1. ordered Mg₀.₅Zn₀.₅S (space group Pna2₁, orthorhombic), (120) face: r2SCAN surface formation energy 0.56 J m-2
2. PdBi₃ (space group P3̄m1, trigonal): r2SCAN shear modulus 17 GPa, E 48 GPa
3. ordered NaGa₀.₅Al₀.₅O₂ (space group P2/m, monoclinic): r2SCAN density 4.37 g/cm³, energy relative to competing phases 31 meV atom⁻¹, cohesion energy 4.90 eV/atom
4. calcite-type chromium(III) borate, ion: Cu, by: interstitial, directions: 1: HSE06 (on a learned potential's structures, which DFT didn't relax again where its forces were small, with any size correction from that potential's own relaxations, and in HSE06's lattice) HSE06 diffusion barrier for interstitial copper along the most favourable path 0.57 eV
5. RbZr₂SeS₃ (space group Cmcm, orthorhombic): r2SCAN+rVV10, harmonic min ω_opt(Γ) (r2SCAN, < 0 if imaginary) 24 1/cm, highest q = 0 phonon frequency from the analytic part of the r2SCAN dynamical matrix 318 1/cm, ω_min at cell-doubling q-points (r2SCAN, negative if imaginary) 18 1/cm, frequency of the leading phonon instability in r²SCAN (negative, 0 if no mode is unstable) 0 1/cm, highest lattice vibrational frequency from the r2SCAN meta-GGA 332 1/cm, r²SCAN mean phonon frequency 174 1/cm
6. SrLaCrO₄ (space group I4mm, tetragonal): r2SCAN+U maximum local moment m_max 2.32 Bohr magnetons, magnetic polarization J 0.00 T, energy of the lowest non-ferromagnetic order relative to the ferromagnetic state -86 meV per magnetic atom [lab value: SrLaCrO4 (tetragonal K2NiF4-type layered perovskite, I4/mmm): ordered moment = 2.25 μB (single crystal, for Cr, 4 K, single-crystal neutron diffraction)]
7. Li₂HgSiO₄ (space group Pnma, orthorhombic): r2SCAN electronic contribution to the dielectric constant from r2SCAN 3.59
8. TiVO4(OH) (space group P21/c), (001) surface: r2SCAN+U+rVV10 surface formation energy 0.83 J m-2
9. Ca2MgAgCd2As4 (space group C2/m): r2SCAN formation energy -0.74 eV/atom
10. In2GaAlAs4 (space group Pc): HSE06 calculated VBM–CBM gap 1.20 eV
11. Si₂Se₃ (space group R3̄, rhombohedral): optB86b-vdW density 3.71 g/cm³, energy relative to competing phases 10 meV atom⁻¹
12. copper(I) vanadate (space group I4̄2m, tetragonal): HSE06 calculated VBM–CBM gap 1.81 eV [lab value: optical gap = 1.17 eV (roughly, at an unstated temperature, by diffuse reflectance, on a powder)]
13. Ti₃Sn (space group Fm3̄m, cubic), (210) face: r2SCAN electron work function 3.68 eV
14. LiGa₂SbSe₂ (space group P6₃mc, hexagonal): r2SCAN+rVV10 magnetization M 0.00 μ_B/atom
15. PbO2 (space group I4/m): r2SCAN calculated smallest valence-to-conduction band separation at the same k-point 0.87 eV
16. IrTa8Si16N32 (space group Amm2): r2SCAN V/N 11.3 Å³/atom
17. Ag₃Zn₄ (space group P6₃/m, hexagonal), (123̄0) face: r2SCAN surface formation energy 0.85 J m-2
18. TiMnAl (space group Imma, orthorhombic), (013) face: r2SCAN electron work function 3.95 eV
19. Y2S3 (space group R-3c): r2SCAN E_ST (hole) 0.06 eV, hole polaron level depth (ε_pol − E_VBM) 0.48 eV
20. Lu4Sc4GaAl7O24 (space group P-1), (110) surface: HSE06, as a correction to r2SCAN depth of the HSE06 conduction band minimum below the vacuum level 1.31 eV, ionisation potential at the HSE06 level 8.12 eV
21. Sc₂In₄O₉ (space group P3̄c1, trigonal): r2SCAN shallow-donor binding energy in the hydrogenic effective-mass approximation 27.0 meV, hydrogenic donor radius 18.7 Å, total (electronic + ionic) dielectric constant ε_0 for screening of a point charge 14.1
22. Cs3InS3 (space group C2/m), (10-1) surface: r2SCAN+rVV10 surface formation energy 0.27 J m-2
23. ordered NaTa₀.₅Nb₀.₅O₃ (space group R3, rhombohedral): r2SCAN density 5.39 g/cm³, energy relative to competing phases 16 meV atom⁻¹, cohesion energy 6.16 eV/atom
24. Ca₆AlSi₂ (space group Pnma, orthorhombic): r2SCAN shear modulus 20 GPa, E 50 GPa
25. Sr₆ZrO₈ (space group Fm3̄m, cubic): PBE0 calculated VBM–CBM gap 6.04 eV
26. Rh₂ZnAl (space group Fm3̄m, cubic), (331) face: r2SCAN surface formation energy 2.32 J m-2
27. Mo₃Be₂ (space group P4/mbm, tetragonal), slab: large: RPBE (remark: −1.86 eV and −2.20 eV on other faces) ΔE_O (RPBE) -2.26 eV
28. tetragonal LaVO4 (space group I41/amd): r2SCAN density 4.63 g/cm³, energy relative to competing phases -172 meV atom⁻¹, cohesion energy 6.60 eV/atom
29. Na2TiTeO6 (space group R3): r2SCAN electronic contribution to the dielectric constant from r2SCAN 3.58
30. TaW2Mo (space group P1), (22-1) surface: r2SCAN surface formation energy 3.30 J m-2
31. Zn₃Si₇P₆ (space group I4̄3m, cubic): r2SCAN shear modulus 61 GPa, E 150 GPa
32. trirutile Al₂TeO₆, start: HSE06: G0W0 from HSE06 with spin-orbit coupling calculated VBM–CBM gap 5.74 eV